cubic SnPb3Te4 in Pm-3m, No. 221 / r²SCANh / calculated widest gap near the Fermi level 0.448 eV / calculated gap between filled and empty levels 0.448 eV
chalcopyrite magnesium silicon nitride in I-42d, No. 122, neutral antisite Si on the N sublattice, 32-atom simulation cell / PBE0 (remark: doubtful) / calculated widest gap near the Fermi level 1.570 eV; vs experiment: undoped MgSiN2 (wurtzite-type superstructure, orthorhombic, Pna21): band gap 5.6 eV (powder, X-ray absorption and emission spectroscopy)
monoclinic molybdenum sulfide selenide in C2/m, No. 12 / DFT (PBE) / calculated widest gap near the Fermi level 0.745 eV / calculated gap between filled and empty levels 0.745 eV; vs experiment: MoSeS (P3m1): optical gap 1.68 eV (film, 1 layer, photoluminescence)
orthorhombic Cs2P3 in Fmmm, No. 69, K on the Cs site (10-fold site), 1-in-12 replacement / HSE06@PBE / calculated widest gap near the Fermi level 1.286 eV / calculated gap between filled and empty levels 1.286 eV
AgI in I-4m2, Te substituting for I, under +3% of biaxial strain in the (001) plane, 1 in 16 / hybrid DFT (HSE06) / calculated widest gap near the Fermi level 1.668 eV / calculated gap between filled and empty levels 0.380 eV / largest spin moment on one atom 0.280 μB; vs experiment: undoped AgI (phase not stated): band gap 2.8 eV (298 K)
Ca2AsH in P4/mmm, neutral As interstitial, 32-atom cell / DFT (PBE) (remark: doubtful: the moment doesn't fit the electron count, so bands are partly filled on this k-mesh) / calculated widest gap near the Fermi level 0.235 eV / calculated gap between filled and empty levels 0.000 eV
orthorhombic BeCd2HgSe4 in Pmm2, No. 25 / DFT (PBEsol) / calculated widest gap near the Fermi level 0.401 eV / calculated gap between filled and empty levels 0.401 eV
trigonal Sn3SiGe5C9 in P31m, No. 157 / PW91 / calculated widest gap near the Fermi level 1.232 eV / calculated gap between filled and empty levels 1.232 eV
Mg8SiGe3 in Pm-3m, neutral Si-on-Ge antisite, 24-atom cell / r²SCAN+D3(BJ) / calculated widest gap near the Fermi level 0.325 eV / calculated gap between filled and empty levels 0.325 eV
triclinic magnesium metatitanate in P-1, No. 2, neutral vacancy on the O sublattice (site 2 of 3), 30-atom simulation cell / DFT (r2SCAN) / calculated widest gap near the Fermi level 3.100 eV / calculated gap between filled and empty levels 0.886 eV; vs experiment: undoped MgTiO3 (geikielite, R-3): band gap 3.7 eV
germanium monoselenide, nanosheet / DFT (PBE) / calculated widest gap near the Fermi level 0.893 eV / calculated gap between filled and empty levels 0.893 eV
rhombohedral MgScGaO4 in R3m, No. 160, Pb on the Ga site, 1-in-4 replacement / hybrid DFT (HSE06) / calculated widest gap near the Fermi level 1.837 eV / calculated gap between filled and empty levels 0.454 eV / net spin moment of the cell 0.996 μB / largest spin moment on one atom 0.200 μB
GeSiO4 in C2221, neutral Ge-on-Si antisite, 24-atom cell / DFT-LDA / calculated widest gap near the Fermi level 3.866 eV / calculated gap between filled and empty levels 3.866 eV
trigonal ordered Sc0.5In0.5N in P3m1, No. 156 / PBE0 / calculated widest gap near the Fermi level 3.117 eV / calculated gap between filled and empty levels 3.117 eV
hexagonal ordered W0.5Mo0.5S2 in P-6m2, No. 187 / hybrid DFT (HSE06) / calculated widest gap near the Fermi level 1.390 eV / calculated gap between filled and empty levels 1.390 eV; vs experiment: W0.5Mo0.5S2 (alloy, P63/mmc): band gap 1.4 eV (photoluminescence at ambient conditions)
monoclinic ordered SnS0.5Se1.5 in Pm, No. 6, neutral native Se interstitial, 24-atom simulation cell / HSE06@PBE / calculated widest gap near the Fermi level 0.968 eV / calculated gap between filled and empty levels 0.968 eV
monoclinic ordered Ga0.8Al0.2P in Cm, No. 8 / DFT (PBE) / calculated widest gap near the Fermi level 1.690 eV / calculated gap between filled and empty levels 1.690 eV
B1 table salt, Br on the Cl site, 1-in-27 replacement / MS2 / calculated widest gap near the Fermi level 5.704 eV / calculated gap between filled and empty levels 5.704 eV; vs experiment: undoped NaCl (Fm-3m): band gap 8.5 eV
vacancy-ordered double perovskite cesium hexaiodoplatinate / DFT (PBE) / calculated widest gap near the Fermi level 0.430 eV / calculated gap between filled and empty levels 0.430 eV; vs experiment: optical gap 1.3 eV (powder, UV-vis-NIR with integrating sphere)
rhombohedral manganese(II) selenide in R-3m, No. 166, Ni on the Mn site, 1-in-14 replacement / HSE03 / calculated widest gap near the Fermi level 1.690 eV / calculated gap between filled and empty levels 1.690 eV / net spin moment of the cell 3 μB / largest spin moment on one atom 4.437 μB; vs experiment: undoped MnSe (NaCl type, Fm-3m): band gap 2.5 eV
orthorhombic boron nitride in Cmc21, No. 36, neutral vacancy on the B sublattice, +1% biaxial strain in the (11-20) plane, 32-atom supercell / DFT-LDA / calculated widest gap near the Fermi level 4.467 eV / calculated gap between filled and empty levels 0.000 eV; vs experiment: undoped BN (hexagonal, P63/mmc): band gap 6.4 eV (approximate)
skippenite (Bi2Se2Te) in R-3m, Ge substituting for Bi, 1 in 14 / HSE03 / calculated widest gap near the Fermi level 0.622 eV / calculated gap between filled and empty levels 0.000 eV / net spin moment of the cell 1 μB / largest spin moment on one atom 0.070 μB; vs experiment: undoped Bi2Se2Te (alloy, R-3m): band gap 0.25 eV (ARPES at 10-80 K)
rhombohedral RbLi6BiO6 in R-3m, No. 166 / HSE06@PBE / calculated widest gap near the Fermi level 2.982 eV / calculated gap between filled and empty levels 2.929 eV
monoclinic ordered Sc0.5Al0.5N in Cm, No. 8 / hybrid DFT (HSE06) / calculated widest gap near the Fermi level 4.523 eV / calculated gap between filled and empty levels 4.523 eV